PET-OMat-S (machine-learned potential) predicts that In4SbAs2P (P-42m, tetragonal) has a mean atomic volume of 30.5 A^3/atom.
Experimentally, ZnSe (F-43m) has a highest zone-centre phonon of 205 cm⁻¹ (zinc blende, powder, 300 K, Raman scattering). Stillinger-Weber (force field) predicts that zinc-blende ZnSe (F-43m) (remark: without LO-TO splitting) has an ω_max(Γ) of 338 cm^-1.
PBE gives Tm3Fe2Zn2 (Pnma, orthorhombic) a mean atomic volume of 19.6 A^3/atom.
PBEsol predicts that CaBGeN (P4/nmm, tetragonal) has an electronic DOS in a window of about ±0.2 eV centered on the Fermi energy of 0.177 states/eV per atom.
PBEsol gives Ti4V3N7 (C2/m, monoclinic) (-1% uniaxial strain along [100]) an electronic DOS in a window of about ±0.4 eV centered on the Fermi energy of 0.477 states/eV per atom, a ΔE vs. the undeformed cell of 1.170 meV/atom and a uniaxial normal stress (compression negative) of -4.131 GPa.
PBEsol predicts that W2MoN3 (Amm2, orthorhombic) has an electronic DOS in a window of about ±0.2 eV centered on the Fermi energy of 0.531 states/eV per atom.
PBEsol predicts that CaPbO3 (I4/mcm, tetragonal) has a mean atomic volume of 14.0 A^3/atom.
Experiment gives TiCo3 (Pm-3m) a volume of 11.80 Å³/atom (diffraction). CHGNet 0.3.0 (machine-learned potential) gives TiCo3 (I4/mmm, tetragonal) a mean atomic volume of 11.6 A^3/atom.
SevenNet-l3i5 (machine-learned potential) gives HfTiO2 (P-6) a lowest Γ-point phonon frequency excluding acoustic modes (imaginary reported as negative) of 91.91 cm^-1.
WC predicts that LaLuO3 (P3m1, trigonal) has an electron effective mass of 1.15 m_e.
rVV10 gives SnGeTe2 (Pmn21) (+1.6% biaxial strain in the (010) plane) a calculated band gap of 0.42 eV.
PBE gives Mg4GeBr4 (P-43m, cubic) a mean atomic volume of 31.1 A^3/atom.